Simulation summary

ordered Ga<sub>0.25</sub>Al<sub>0.75</sub>P<sub>0.25</sub>Sb<sub>0.75</sub> (space group Amm2, no. 38); rSCAN (remark: doubtful: it includes the strain energy of another functional's geometry); E<sub>form</sub> -0.3 eV/atom
Ga<sub>6</sub>Te<sub>2</sub>SeS<sub>3</sub>, atomically thin sheet; DFT (PBEsol) (remark: doubtful: it includes the strain energy of another functional's geometry); E<sub>form</sub> -0.5 eV/atom
ordered Sn<sub>0.5</sub>Ge<sub>0.5</sub>Bi<sub>2</sub>Te<sub>4</sub> (space group C2/m, no. 12); r2SCAN meta-GGA (remark: doubtful: it includes the strain energy of another functional's geometry); E<sub>form</sub> -0.2 eV/atom
EuSnN2 (space group P3m1); DFT (PBE); unit-cell parameter a 3.755 angstrom; cell parameter along the c axis 6.017 angstrom; volumetric mass density 6.749 g/cm3; average distance from each atom to its closest neighbor 2.172 angstrom; minimum interatomic distance 2.056 angstrom
Ga<sub>4</sub>Al<sub>2</sub>N<sub>5</sub>P (space group P3m1, no. 156), point defect O<sub>N</sub> (site 5 of 5), dopant: O, 20%; LAK; average DOS within approximately ±0.4 eV of the Fermi level 0.133 states/eV per atom
MgCdZn<sub>4</sub>O<sub>6</sub> (space group Cm, no. 8), neutral point defect V<sub>Zn</sub> (site 1 of 4), periodic cell with 36 atoms; PW91; computed max. energy gap near E<sub>F</sub> 1.110 eV; computed ε(lowest unoccupied) − ε(highest occupied) 0.000 eV
hexagonal MoTe<sub>2</sub>, neutral point defect Te<sub>i</sub>, periodic cell with 24 atoms; rev-vdW-DF2; greatest distance moved by any host atom 0.416 angstrom
ordered ZrBr<sub>1.5</sub>Cl<sub>2.5</sub> (space group P1, no. 1); PBE+D3(BJ); E<sub>form</sub> -1.8 eV/atom
chalcopyrite MgSiP<sub>2</sub>, neutral point defect V<sub>Si</sub>, 32-atom cell, chemical potentials of the pure elements; r2SCAN meta-GGA (remark: doubtful: it includes the strain energy of another functional's geometry); defect formation energy 4.6 eV
ordered GaP<sub>0.5</sub>As<sub>0.5</sub> (space group P3m1, no. 156), (11-20) surface, 3.9-Å-thick slab; DFT (PBEsol); VBM depth below vacuum 5.7 eV
SnPtSe<sub>4</sub> (space group P2/m, no. 10), atomically thin sheet, 1-layer slab; DFT-LDA; cleaving energy 0.3 J m-2
CoPd<sub>2</sub>Ni (space group Pmm2, no. 25); DFT (PBEsol); lowest q = 0 optical phonon frequency ν<sub>opt</sub> (minus sign if imaginary) 122.2 cm^-1
Ta2O5 (space group Cmmm), P substituting for O (site 1 of 3), 1 in 20; DFT (PBE); computed max. energy gap near E<sub>F</sub> 0.709 eV; computed ε(lowest unoccupied) − ε(highest occupied) 0.000 eV; vs experimental value: undoped Ta2O5 (phase not stated): band gap 4.0 eV
ordered Ga<sub>0.4</sub>Al<sub>0.6</sub>P<sub>0.8</sub>As<sub>0.2</sub> (space group R3m, no. 160), (11-20) surface, 3.9-Å-thick slab; DFT (PBEsol); VBM depth below vacuum 5.8 eV
Ga3AlAs4 (space group P1), neutral As vacancy (site 4 of 4), under +1% of biaxial strain in the (001) plane ({311} on the underlying cubic axes), 32-atom cell; DFT (PBEsol); computed max. energy gap near E<sub>F</sub> 0.489 eV; computed ε(lowest unoccupied) − ε(highest occupied) 0.000 eV; vs experimental value: Ga0.75Al0.25As (alloy, F-43m): band gap 1.81 eV (film, 300 K, direct, reflectivity)
Hf<sub>2</sub>MoSiC<sub>4</sub> (space group P3m1, no. 156), point defect Ti<sub>Hf</sub> (site 1 of 2), substitution level 1/8; DFT (PBEsol); unit-cell parameter a 3.461 angstrom; cell parameter along the c axis 10.18 angstrom; ⟨d⟩ from the doped site to its 4 NNs 2.003 angstrom; volume change per atom -2.261 %
orthorhombic SrSnO<sub>3</sub> (space group Pnma, no. 62), (001) surface, 11.6-Å-thick slab; PBEsol+D3(BJ) (remark: doubtful: it includes the strain energy of another functional's geometry); surface formation energy 1.6 J m-2
β-Ge<sub>3</sub>N<sub>4</sub>, (0001) surface, 4.7-Å-thick slab; PBE0@PBE; VBM depth below vacuum 7.3 eV
rutile IrO<sub>2</sub>, (100) surface, 9.1-Å-thick slab; BLYP; average DOS within approximately ±0.2 eV of the Fermi level 0.802 states/eV per atom
ferruccite (NaBF<sub>4</sub>), (001) surface, 3.5-Å-thick slab; HSE06@PBE; computed bandgap energy 9.6 eV
calcite-type InBO<sub>3</sub>; HSE03; computed bandgap energy 4.5 eV; vs experimental value: band gap 5.4 eV (powder)
ordered Hf<sub>0.5</sub>Ti<sub>0.5</sub>Si<sub>2</sub> (space group Amm2, no. 38), (010) surface, 3.6-Å-thick slab; DFT (PBE); average distance from each atom to its closest neighbor 2.435 angstrom; extent of the slab's atomic coordinates along the surface normal 4.654 angstrom; minimum interatomic distance 2.345 angstrom
ordered Ga<sub>0.5</sub>Al<sub>0.5</sub>P (space group P3m1, no. 156), (11-20) surface, 5.7-Å-thick slab; DFT (PBEsol); electron affinity 4.6 eV
Ca<sub>2</sub>N (space group R-3m, no. 166), (11-20) surface, 7.1-Å-thick slab; PET-OMAD-S (machine-learned potential); surface formation energy 0.6 J m-2
Na<sub>2</sub>Ba<sub>6</sub>BiSbO<sub>12</sub> (space group R-3, no. 148); PBE+D3 (remark: doubtful: it includes the strain energy of another functional's geometry); E<sub>form</sub> -2.2 eV/atom
SbSI (space group Pnma, no. 62), point defect Se<sub>I</sub>, substitution level 1/8; PBE+D3(BJ); substitution energy E<sub>sub</sub> 1.7 eV
AuSbTe<sub>2</sub> (space group R3m, no. 160); PET-OMAD-S (machine-learned potential); bulk modulus B 65 GPa
AlB<sub>3</sub>P<sub>2</sub>Sb<sub>2</sub> (space group Cmm2, no. 35), neutral point defect V<sub>Al</sub>, 32-atom cell, chemical potentials of the pure elements; PET-OMat-S (machine-learned potential); defect formation energy 0.4 eV
WP, thin (11-20)-oriented layer, roughly 10 angstroms thick; DFT (PBEsol); unit-cell parameter a 3.193 angstrom; lattice constant b 5.559 angstrom; average distance from each atom to its closest neighbor 2.420 angstrom; height difference Δz between the highest and lowest atoms 8.476 angstrom
ordered GaSe<sub>0.5</sub>S<sub>0.5</sub> (space group P-6m2, no. 187), point defect Br<sub>S</sub>, dopant: Br, 12.5%; DFT-LDA (remark: doubtful: the moment doesn't fit the electron count, so bands are partly filled on this k-mesh); total spin moment m<sub>s</sub> of the cell 0.621 μB; maximum spin magnetic moment on a single atom 0.037 μB
TiW3Fe8 (space group P3m1); DFT (PBEsol); average DOS within approximately ±0.4 eV of the Fermi level 1.355 states/eV per atom
HfSTe (space group P3m1), sheet, 3 layers; PBE+D3(BJ); average distance from each atom to its closest neighbor 2.648 angstrom; height difference Δz between the highest and lowest atoms 15.73 angstrom; mean spacing of neighbouring layers 6.253 angstrom